Calculated properties

According to MACE-MPA-0 (machine-learned potential), Os3FeTa12 in I4/mmm, tetragonal has an E_f of -0.2 eV atom⁻¹. At the HISS level, ordered Fe2CoSn0.25Ge0.75 in P-43m, cubic shows a near-Fermi-level density of states (DOS, window half-width ≈ 0.4 eV) of 0.385 states/eV per atom, a DOS spin polarization near E_F of -50.90 % and a largest local magnetic moment (spin contribution) of 3.176 μB. According to r²SCAN, AlIn5As4Sb2 in P3m1, trigonal has a volume per atom of 30 A^3/atom. At the optB88-vdW level, RuF2Br2 in Cmmm, orthorhombic (remark: not the ground state) shows a Voigt–Reuss–Hill shear modulus of 18.12 GPa, an isotropic Young's modulus in the Voigt–Reuss–Hill (VRH) scheme of 44.17 GPa, a largest local magnetic moment (spin contribution) of 1.384 μB and an isotropic Poisson ratio (VRH) of 0.219. According to r²SCAN, hexagonal digallium trisulfide has an orientationally averaged effective hole mass (harmonic average) of 0.990 m_0. According to LDA, butter of arsenic in R-3, rhombohedral has a lowest optical phonon frequency at Γ (imaginary shown as negative) of 66.77 cm⁻¹. At the rev-vdW-DF2 level, Al2GaLuO6 in P4/mmm, tetragonal shows a volume per atom of 10 A^3/atom. In the lab, Se (P21/c) at ambient pressure shows a volume of 28.47 Å³/atom (173 K, diffraction). At the r2SCAN+rVV10 level, elemental selenium in Cmme, orthorhombic (at a pressure of 1.5 GPa) shows a volume per atom of 27 A^3/atom. At the PET-OMat-S (machine-learned potential) level, Sn4CuPt3Ba2 in P-4m2, tetragonal (remark: without LO-TO splitting) shows a highest-frequency Γ mode without LO–TO splitting of 161 cm⁻¹. At the PET-MAD-S 1.6 (machine-learned potential) level, GaAg2Mg6 in P-3m1, trigonal shows an E_f of -0.1 eV atom⁻¹. At the LDA level, ordered Cd0.5Zn0.5Se0.5Te0.5 in Pmm2, orthorhombic shows a θ_D from the mean sound velocity of 208.7 K. According to MS-PBEl, Cs2H2Te in C2/c, monoclinic (-1% biaxial strain parallel to (010)) has a computed band gap E_g of 3.1 eV.